Simulation summary

According to PBEsol, In2TaVO8 (No. 38) has a ΔEf of -2.2 eV atom⁻¹.
At the MACE-MPA-0 (machine-learned potential) level, low cristobalite (silica) shows an atomic volume of 16 Å³/atom. In experiments on it, the volume is 14.40 Å³/atom (338 K, diffraction).
According to BLYP, N replacing O (site 3 of 4) in titanium dioxide(B) (12.5% N) has a computed maximum gap around the Fermi energy of 1.087 eV and a computed gap between the highest occupied and lowest unoccupied levels of 0.151 eV. In the lab, TiO2 (TiO2 (B), C2/m) shows a band gap of 3.0 eV (n-type).
According to r2SCAN, a neutral Cl vacancy (5-fold site) in Li6VCl8 (Fm-3m) (30-atom cell, from the pure elements) has a defect formation energy of 4.5 eV.
According to rSCAN, a neutral Cu vacancy in Li2CuO2 (Immm) (25-atom cell) (remark: doubtful) has a mean density of states in a window of roughly ±0.4 eV centred on EF of 0.271 states/eV per atom.
According to PBE+D3(BJ), SbSeI (Pnma) has an a of 8.626 Å, a b of 4.110 Å and a lattice constant c of 10.39 Å. Experimentally, it has a = 8.698, b = 4.127, c = 10.412 Å (diffraction, on the paper's own axes).
According to PBEsol, a neutral Al vacancy in ScInAlN3 (No. 156) (24-atom cell, from the pure elements) has a defect formation energy of 7.5 eV.
According to PBE, Ge replacing As in Al3NPAs (No. 156) (25% Ge) has a computed gap between the highest occupied and lowest unoccupied levels of 0.000 eV.